Computed values

Sn2Si4C3Ge3 [P3m1], +3.6% biaxial strain in the (0001) plane, other dimensions held; DFT-LDA; N(E) within ~0.4 eV of EF: 0.172 states/eV per atom
S [P3121]; GGA-PBE (remark: doubtful: it relaxed to a cell whose proportions differ from the given one's by over 8%); incompressibility: 8 GPa; vs observed: S (orthorhombic, Fddd): bulk modulus 7.7 GPa
HfNb3N4 [R-3m], at 2 GPa; vdW-DF-cx; N(E) within ~0.2 eV of EF: 0.392 states/eV per atom
orthorhombic ditungsten carbide, +0.8% axial strain in the [001] direction; GGA-PBE; N(E) within ~0.4 eV of EF: 0.475 states/eV per atom
rhombohedral ordered InP0.75As0.25 [R3m], +2% (0001) biaxial strain; GGA-PBEsol; atomic volume: 27 A^3/atom
ZrS2, sheet, -1% biaxial strain in its plane; GFN1-xTB (tight binding); minimum optical phonon frequency ω_min at the Γ point (imaginary modes negative): 171.9 1/cm
tetragonal DyFe4Ge2 [P42/mnm]; GGA-PBE (remark: 4f levels left out); calculated band gap on the k-point mesh, which may exceed the true gap (0 if below 0.1 eV): 0.00 eV
tetragonal Pb3Ti2O7 [I4/mmm]; MACE-MPA-0 (machine-learned potential) (remark: without LO-TO splitting); top zone-centre optical mode: 629 1/cm
cubic ordered GaSb0.75As0.25 [P-43m]; SevenNet-l3i5 (machine-learned potential); atomic volume: 28 A^3/atom
CoNiCuAl3 [Amm2], +1.5% shear strain between [100] and [001]; EAM (force field); ΔE vs. the undeformed cell: 0.592 meV/atom; shearing stress (τ): 0.948 GPa
hexagonal barium titanate [P63/mmc], -2% (0001) biaxial strain; GGA-PBE; atomic volume: 13 A^3/atom; vs observed: unstrained BaTiO3 (P63/mmc): volume 13.21 Å³/atom (296 K, diffraction)
MoN [P63mc]; GGA-PBEsol; calculated density: 7.940 g cm⁻³; average nearest-neighbor distance: 1.967 angstrom; unit-cell edge length a: 2.927 angstrom; c-axis length: 6.199 angstrom; minimum pair distance r_min around Mo sites: 1.967 angstrom; vs observed: MoN (phase not stated): density 9180 kg/m³